{"compound": "paraelectric SbSI", "space_group": "Pnma", "method": "B3LYP", "remark": "it relaxed far from the starting structure", "calculated Eg (direct) [eV]": 2.99, "observed": "smallest direct gap = 1.88 eV (paraelectric, along c, 298 K, E parallel to c, absorption edge)"}
{"compound": "rock-salt SeSr", "system": "on the r2SCAN+rVV10 structure", "method": "HSE06 with spin-orbit coupling", "calculated Eg (direct) [eV]": 3.56, "observed": "smallest direct gap = 4.47 eV (NaCl structure, 2 K, at X)"}
{"compound": "Cs4GeP4Se12", "space_group": "#29", "system": "on the r2SCAN+rVV10 structure", "method": "HISS", "calculated Eg (direct) [eV]": 2.44}
{"compound": "α-H2Mg", "space_group": "#136", "system": "on the r2SCAN structure", "method": "G0W0@r2SCAN", "calculated Eg (direct) [eV]": 7.26}
{"compound": "barite-type BaCrO4", "system": "on the r2SCAN structure", "method": "an optimally tuned hybrid with spin-orbit coupling", "calculated Eg (direct) [eV]": 5.17, "observed": "band gap = 2.63 eV (powder, UV-visible diffuse reflectance)"}
{"compound": "alpha-AlLiO6Si2", "method": "r2SCANh", "calculated Eg (direct) [eV]": 7.56}
{"compound": "Br9Rb3Sb2", "space_group": "#164", "method": "RPBE", "calculated Eg (direct) [eV]": 2.21, "observed": "optical gap = 2.48 eV (at an unstated temperature)"}
{"compound": "B1 CaSe", "method": "B3LYP", "calculated Eg (direct) [eV]": 4.52, "observed": "smallest direct gap = 4.9 eV"}
{"compound": "cubic double perovskite Ba2O6WZn", "system": "on the r2SCAN structure", "method": "DD-RSH-CAM with spin-orbit coupling", "calculated Eg (direct) [eV]": 5.57}
{"compound": "wolframite-type MgO4W", "method": "AM05", "calculated Eg (direct) [eV]": 3.48, "observed": "band gap = 4.06 eV (wolframite, monoclinic)"}
{"compound": "monoclinic CuO", "space_group": "C2/c", "method": "HSE06+D3", "calculated Eg (direct) [eV]": 3.07}
{"compound": "Ca3Ga3O14Si2Ta", "space_group": "#150", "method": "vdW-DF-cx", "calculated Eg (direct) [eV]": 4.13}
{"compound": "B4C", "space_group": "Cm", "system": "on the r2SCAN structure", "method": "an optimally tuned hybrid", "calculated Eg (direct) [eV]": 4.44, "observed": "B4C (R-3m): band gap = 2.09 eV (boron carbide, exact stoichiometry not stated; later revised value)"}
{"compound": "GeP4Rb4S12", "space_group": "#15", "system": "on the r2SCAN+rVV10 structure", "method": "PBE0", "calculated Eg (direct) [eV]": 3.92}
{"compound": "S4Tm2Zn", "space_group": "#62", "system": "on the r2SCAN structure", "method": "PBE0", "remark": "4f levels left out", "calculated Eg (direct) [eV]": 4.07, "observed": "band gap = 3.6 eV (olivine type)"}
{"compound": "Ba2BiInS5", "space_group": "#36", "system": "on the r2SCAN+rVV10 structure", "method": "DD-RSH-CAM with spin-orbit coupling", "calculated Eg (direct) [eV]": 2.86}
{"compound": "F4OW", "space_group": "#2", "method": "r²SCAN", "calculated Eg (direct) [eV]": 4.91}
{"compound": "CsDyCdSe3", "space_group": "Cmcm", "system": "on the r2SCAN+rVV10 structure", "method": "CAM-B3LYP", "remark": "4f levels left out", "calculated Eg (direct) [eV]": 5.70, "observed": "band gap = 2.51 eV (single crystal, (001) face)"}
{"compound": "rock-salt FK", "method": "B3LYP", "calculated Eg (direct) [eV]": 8.23, "observed": "band gap = 11.0 eV"}
{"compound": "gamma-CsI3Pb", "space_group": "#62", "method": "HSE", "calculated Eg (direct) [eV]": 2.30}
{"compound": "Bi2O5Sr2", "space_group": "#62", "system": "on the r2SCAN structure", "method": "G0W0@HSE06", "calculated Eg (direct) [eV]": 4.30}
{"compound": "H3KO6Se2", "space_group": "#60", "system": "on the r2SCAN+rVV10 structure", "method": "an optimally tuned hybrid with spin-orbit coupling", "calculated Eg (direct) [eV]": 7.58, "observed": "optical gap = 4.88 eV (single crystal, 293 K, optical absorption edge)"}
{"compound": "CdEuGeSe4", "space_group": "#40", "system": "on the r2SCAN+rVV10 structure", "method": "HSE", "calculated Eg (direct) [eV]": 1.57, "observed": "band gap = 2.25 eV (orthorhombic)"}
{"compound": "I5LaO16V", "space_group": "#14", "method": "HSE06+D3", "calculated Eg (direct) [eV]": 3.62}
{"compound": "olivine-type Cd2GeO4", "space_group": "Pnma", "method": "GGA-PBE", "calculated Eg (direct) [eV]": 1.10}
{"compound": "rock-salt RbF", "space_group": "Fm-3m", "method": "vdW-DF2", "calculated Eg (direct) [eV]": 5.33, "observed": "band gap = 10.0 eV (approximate value)"}
{"compound": "fluorite-type F2Sr", "method": "DFT-LDA", "calculated Eg (direct) [eV]": 7.05}
{"compound": "K2O4W", "space_group": "#12", "method": "LAK", "calculated Eg (direct) [eV]": 5.28}
{"compound": "Ba2In2Se5", "space_group": "Pbca", "method": "PBE0", "calculated Eg (direct) [eV]": 3.03}
{"compound": "wulfenite (MoO4Pb)", "space_group": "#88", "system": "on the r2SCAN structure", "method": "G0W0@PBE", "calculated Eg (direct) [eV]": 4.40}
{"compound": "double perovskite Cl6Cs2FeNa", "method": "PBE0", "calculated Eg (direct) [eV]": 3.91, "observed": "band gap = 2.48 eV (cubic ordered double perovskite, single crystal, 90 K, optical absorption)"}
{"compound": "CaO3Pt", "space_group": "#63", "method": "r2SCAN+rVV10", "calculated Eg (direct) [eV]": 1.77}